Simulation summary

Formula; Symmetry; Case; Functional; Calculated band-gap energy [eV]; experiment
ScZrH₄; R3̄m; on the lattice of ScTiH4; DFT-LDA; 0.00; -
wurtzite GaP; P63mc; +1.6% biaxial strain in the (10-10) plane; GW (G₀W₀@PBE); 1.86; GaP (P63mc): band gap 2.19 eV (nanostructure, film, 10 K, photoluminescence excitation)
InGa₃TeSe₃; P3m1; -; HSE06+D3(BJ); 0.57; -
WRuIr₂O₈; Cmmm; -3% biaxial strain in the (100) plane; DFT-LDA; 0.00; -
Al2NP; R3m; -; r2SCAN0; 1.22; -
orthorhombic zinc silicon nitride; Pna2₁; -; HSE06@PBE; 4.67; -
Pt₂GeSi; P2₁; -; DFT (PBE); 0.00; -
Tl₃ClBr₂; P6̄m2; -; r2SCAN meta-GGA; 2.43; -
Sc₂Ge₂Te₅; P3̄m1; -0.5% biaxial strain in the (11-20) plane; HSE06 hybrid DFT; 1.07; -
SnSSe; P6₃mc; -; DFT (PBE); 0.63; SnSSe (alloy, P-3m1): band gap 1.59 eV (nanostructure, diffuse reflectance)
Ag₂TaNbO₆; R3; -; mBJ; 2.11; -
SiGe₇; Pmm2; +2.25% shear strain between [100] and [010]; DFT-LDA; 0.25; -